DFT results

Formula & Space group & System & expt. & Method & Result \\
\hline
Sc5HfN5 & C2/m & pressure: 9 GPa & - & DFT (r2SCAN) & a 9.969 Å; unit cell dimension b 4.439 Å; c lattice constant 6.288 Å; crystallographic density Dx 5.959 g/cm^3; average nearest-neighbor distance ⟨dNN⟩ 2.184 Å; shortest center-to-vertex distance in the Hf coordination polyhedron 2.213 Å \\
LaYNi4Ga2 & P-6m2 & - & - & DFT (PBEsol) & a 4.125 Å; c lattice constant 9.093 Å; crystallographic density Dx 7.462 g/cm^3; average nearest-neighbor distance ⟨dNN⟩ 2.512 Å \\
In4AlP3SbAs & P1 & - & - & hybrid DFT (HSE06) & a 4.213 Å; unit cell dimension b 5.984 Å; c lattice constant 11.19 Å; crystallographic density Dx 4.827 g/cm^3; average nearest-neighbor distance ⟨dNN⟩ 2.531 Å \\
TiMo4 & C2/m & (010) biaxial strain, ε = +1% & - & DFT (r2SCAN) & a 13.01 Å; unit cell dimension b 4.384 Å; c lattice constant 2.804 Å; crystallographic density Dx 9.050 g/cm^3; average nearest-neighbor distance ⟨dNN⟩ 2.690 Å; shortest center-to-vertex distance in the Ti coordination polyhedron 2.731 Å \\
C4H12CuN2O4 & P21/c & pressure: 1 GPa & C4H12CuN2O4 (P21/c): a = 5.452, b = 10.22, c = 7.518 Å (single crystal, 295 K, single-crystal X-ray diffraction, on the paper's own axes) & HSE06+D3 & a 5.309 Å; unit cell dimension b 10.12 Å; c lattice constant 7.037 Å; crystallographic density Dx 1.968 g/cm^3; average nearest-neighbor distance ⟨dNN⟩ 1.147 Å; shortest center-to-vertex distance in the Cu coordination polyhedron 1.962 Å \\
Ag10Te4SeS & C2 & pressure: 6 GPa & - & DFT (r2SCAN) & a 4.368 Å; unit cell dimension b 13.06 Å; c lattice constant 12.56 Å; crystallographic density Dx 7.891 g/cm^3; average nearest-neighbor distance ⟨dNN⟩ 2.604 Å; shortest center-to-vertex distance in the Te coordination polyhedron 2.693 Å \\
red lead (Pb3O4) & - & - & a = 8.788, c = 6.551 Å, density 8.9 g/cm³ (minium, tetragonal) & DFT (r2SCAN) & a 8.903 Å; c lattice constant 6.645 Å; crystallographic density Dx 8.646 g/cm^3; average nearest-neighbor distance ⟨dNN⟩ 2.194 Å; shortest center-to-vertex distance in the Pb coordination polyhedron 2.156 Å; longest Pb–X distance (X = first-shell neighbor) 2.337 Å \\
POF & P21 & - & - & HSE06+D3 & a 4.751 Å; unit cell dimension b 4.408 Å; c lattice constant 5.016 Å; crystallographic density Dx 2.176 g/cm^3; average nearest-neighbor distance ⟨dNN⟩ 1.592 Å; conventional-cell β 106.5 degrees \\